## Nb2TiRe (P2/m), -2.4% biaxial strain in the (001) plane
DFT (PBEsol) results
volume: 16 Å³/atom

## Al2InSb3 (P3m1)
MACE-MPA-0 (machine-learned potential) results
volume: 32 Å³/atom

## SnNiLaH2 (P63/mmc)
DFT (PBE) results
volume: 15 Å³/atom

## Zn7CdS8 (P3m1)
DFT (PBE) results
volume: 21 Å³/atom

## VNb2TaO10 (Amm2), under biaxial strain of +1% in the (100) plane
PET-OMat-S (machine-learned potential) results
volume: 17 Å³/atom

## Zn3MgS4 (Pm-3m)
DFT-LDA results
volume: 16 Å³/atom

## Ga4AlNAs4 (I-4m2)
SevenNet-l3i5 (machine-learned potential) results
volume: 21 Å³/atom

## Al4Zr2C5 (R-3m), -1.5% biaxial strain in the (0001) plane
r2SCAN meta-GGA results
volume: 12 Å³/atom
expt.: unstrained Al4Zr2C5 (R3m): volume 11.86 Å³/atom (diffraction)

## Mo2Hf (Fd-3m)
PET-OMat-S (machine-learned potential) results
volume: 18 Å³/atom
expt.: volume 17.90 Å³/atom (diffraction)

## Mo3Ta (R-3m)
MACE-MPA-0 (machine-learned potential) results
volume: 16 Å³/atom

## zinc-blende GaN (F-43m)
PBEsol+D3(BJ) results
volume: 11 Å³/atom
expt.: GaN (P63mc): volume 11.52 Å³/atom (diffraction)

## δ-Ni3Sb, ε_[001] = +2%, uniaxial
PET-OMAD-S (machine-learned potential) results
volume: 13 Å³/atom
expt.: unstrained Ni3Sb (Pmmn): volume 13.02 Å³/atom (diffraction)

## HfZnO3 (R3c)
SevenNet-l3i5 (machine-learned potential) results
volume: 12 Å³/atom

## anatase TiO2, ε_[001] = +2.4%, uniaxial
Buckingham (force field) results
volume: 11 Å³/atom
expt.: unstrained TiO2 (I41/amd): volume 11.36 Å³/atom (diffraction)

## TaWMo2 (P2/m)
revPBE results
volume: 17 Å³/atom

## V3Au2S6Te (P-62m)
PET-MAD-S 1.6 (machine-learned potential) results
volume: 18 Å³/atom

## Ti2PbCaO6 (Pmm2)
SevenNet-l3i5 (machine-learned potential) results
volume: 14 Å³/atom

## HgCdS2 (P-4m2)
DFT (PBEsol) results
volume: 25 Å³/atom

## BaSrTi2O6 (P4/mmm)
PBEsol+U results
volume: 12 Å³/atom

## galena (PbS), ε_[001] = +1.5%, uniaxial
DFT-LDA results
volume: 25 Å³/atom
expt.: unstrained PbS (Fm-3m): volume 26.06 Å³/atom (250 K, diffraction)

## CuNaSe (P4/nmm), under biaxial strain of +2.4% in the (110) plane
DFT (PBE) results
volume: 20 Å³/atom
expt.: unstrained CuNaSe (P4/nmm): volume 19.11 Å³/atom (diffraction)

## HfPdTi (Pnma), at 10 GPa
MACE-MPA-0 (machine-learned potential) results
volume: 17 Å³/atom

## ZnSiO3 (Imm2), relaxed from the Cm phase
DFT (PBEsol) results
volume: 9 Å³/atom
expt.: ZnSiO3 (C2/c): volume 11.05 Å³/atom (diffraction)

## LaFe3In6 (Pmmn)
DFT (PBE) results
volume: 21 Å³/atom

## Ga2In2SSe3 (R3m), under biaxial strain of +1.6% in the (0001) plane
PBE+D3(BJ) results
volume: 26 Å³/atom

## Al3CuTi2 (Cm)
EAM (force field) results
volume: 16 Å³/atom

## Ti2HfPb3O9 (P4/mmm)
DFT (PBEsol) results
volume: 13 Å³/atom

## MnAuSb (I-4m2)
DFT (PBEsol) results
volume: 21 Å³/atom
expt.: MnAuSb (F-43m): volume 21.58 Å³/atom (diffraction)

## MgCd4Zn3O8 (Pm), +1.2% uniaxial strain along [001]
DFT (PBEsol) results
volume: 14 Å³/atom

## L12 Pt3Sn (Pm-3m), at 5 GPa
r2SCAN meta-GGA results
volume: 16 Å³/atom
expt.: Pt3Sn (Pm-3m) at ambient pressure: volume 16.00 Å³/atom (diffraction)

## Sn4Cu3Au (C2/m), under biaxial strain of +0.8% in the (001) plane
CHGNet 0.3.0 (machine-learned potential) results
volume: 20 Å³/atom

## Pb2ZrHfO6 (P4mm)
DFT (PBE) results
volume: 15 Å³/atom